Simulation summary

According to r2SCAN+U, Cu2CoO4 (space group Fd-3m) has a total magnetic moment per atom of 0.1 μ_B/atom.
According to HSE06, CsCoAlF6 (space group Imma) has a total magnetic moment per atom of 0.0 μ_B/atom.
According to r2SCAN, YMnSi (space group P4/nmm) has a total magnetic moment per atom of 0.0 μ_B/atom.
According to r2SCAN, rubidium difluorophosphate (space group Pnma) has a total magnetic moment per atom of 0.0 μ_B/atom.
According to r2SCAN, Rh2MnPb (space group Fm-3m) has a total magnetic moment per atom of 1.3 μ_B/atom. As measured, it has a saturation moment per atom of 1.03 μB (saturation magnetisation).
At the r2SCAN+rVV10 level, C4H2O3Cl2 (space group P-1) shows a total magnetic moment per atom of 0.0 μ_B/atom.
According to r2SCAN, Eu2Pd3AuGa4 (space group P4mm) (remark: the magnetic order is undecided) has a total magnetic moment per atom of 0.0 μ_B/atom.
According to r2SCAN+rVV10, Rb2CrF5 (space group Pnma) has a total magnetic moment per atom of 0.0 μ_B/atom.
At the r2SCAN+rVV10 level, Cu2CdGeTeSe3 (space group Cm) shows a total magnetic moment per atom of 0.0 μ_B/atom.
According to r2SCAN+rVV10, La2Te5 (space group Cmcm) has a total magnetic moment per atom of 0.0 μ_B/atom.
At the r2SCAN level, CaIrO3-type sodium magnesium fluoride shows a total magnetic moment per atom of 0.0 μ_B/atom.
At the r2SCAN level, TmAu3Al7 (space group R-3c) (remark: 4f moments left out) shows a total magnetic moment per atom of 0.0 μ_B/atom.